Computed values

Calculations on RuFe [Pm-3m] with LDA yield a V/N of 12 Å³/atom.
With RPBE, we obtain for Mg2CdPb [Pmm2] a V/N of 25 Å³/atom.
Calculations on NiPdGe2 [Pmn21] with PBEsol yield a V/N of 15 Å³/atom.
With EAM (force field), we obtain for C14 Laves phase Fe2Ta a V/N of 13 Å³/atom.
With PBE, we obtain for Al3BSb4 [P-43m] (-2% axial strain in the [001] direction) a V/N of 27 Å³/atom.
With PBE+D3, we obtain for LiNbO3-type ZnGeO3 [R3c] a V/N of 10 Å³/atom.
Calculations on dinickel germanide [P63/mmc] (under 3 GPa pressure) with vdW-DF yield a V/N of 12 Å³/atom.
With PBE+U, we obtain for CdCoVO4 [Pmmn] a V/N of 12 Å³/atom.
With LDA, we obtain for InGa2AlP4 [Cm] a V/N of 21 Å³/atom.
With PET-OMAD-S (machine-learned potential), we obtain for Ag3Cu3Sn2 [Pm] (+0.75% uniaxial strain along [010]) a V/N of 16 Å³/atom.
Calculations on Ga3AlP2Bi2 [Amm2] with MACE-MPA-0 (machine-learned potential) (remark: doubtful: it relaxed to a cell whose proportions differ from the given one's by over 8%) yield a V/N of 26 Å³/atom.
Calculations on SrPbZr2O6 [Pmm2] (-3.6% axial strain in the [010] direction) with PBE yield a V/N of 15 Å³/atom.
Calculations on Cs2Te3 [Cmc21] with MACE-MPA-0+D3(BJ) (machine-learned potential) (remark: doubtful: it relaxed to a cell whose proportions differ from the given one's by over 8%) yield a V/N of 46 Å³/atom.
With SevenNet-0 (machine-learned potential), we obtain for La2NiIn5Ga5 [I-4m2] (ε_biax = -1.6% in the (001) plane) a V/N of 23 Å³/atom.
With PBEsol, we obtain for HfNb3N4 [R-3m] a V/N of 11 Å³/atom.
With PBEsol+D3, we obtain for Mg3Cd4SeTe6 [Cm] (ε_biax = -2% in the (001) plane) a V/N of 31 Å³/atom.
Calculations on fluorite-type cobalt disilicide [Fm-3m] with LDA yield a V/N of 12 Å³/atom. As measured, it has a volume of 12.87 Å³/atom (diffraction).
With PET-OMat-S (machine-learned potential), we obtain for PtCoB2 [I-4m2] a V/N of 9 Å³/atom.
With r²SCAN, we obtain for ZrRu6Si6 [P6/mmm] a V/N of 14 Å³/atom.
With PET-OMat-S (machine-learned potential), we obtain for Ni3Au3Sn2 [R-3m] a V/N of 17 Å³/atom.
With MACE-MPA-0 (machine-learned potential), we obtain for Ta3SbO10 [Pm] a V/N of 17 Å³/atom.
With PBEsol, we obtain for BiSe3 [R3m] a V/N of 25 Å³/atom.
Calculations on rock-salt silver monoiodide with GFN1-xTB (tight binding) yield a V/N of 29 Å³/atom. Experiment gives AgI (P6mm) a volume of 34.45 Å³/atom (diffraction).
Calculations on Ge7Si [P3m1] (-2.25% axial strain in the [11-20] direction) with Tersoff (force field) yield a V/N of 22 Å³/atom.
With PBE, we obtain for LuGaYN3 [Imm2] (under 12 GPa pressure) a V/N of 12 Å³/atom.
With SevenNet-l3i5+D3(BJ) (machine-learned potential), we obtain for Mo4S4SeTe3 [Cm] a V/N of 20 Å³/atom.
With Stillinger-Weber (force field), we obtain for HgZnSe2 [P3m1] (P3m1-type order, 25% pairs of dissimilar atoms) a V/N of 25 Å³/atom.
With PBEsol, we obtain for In3As2Sb [I-4m2] a V/N of 30 Å³/atom.
With vdW-DF-cx, we obtain for SnSi3C4 [P3m1] a V/N of 12 Å³/atom.
Calculations on Sn2Bi2Te5 [Cm] with PBEsol yield a V/N of 34 Å³/atom.
With PBEsol, we obtain for MnCoO2 [I41/amd] a V/N of 9 Å³/atom.
Calculations on Pt3HgO6 [Cmmm] with PBEsol yield a V/N of 12 Å³/atom.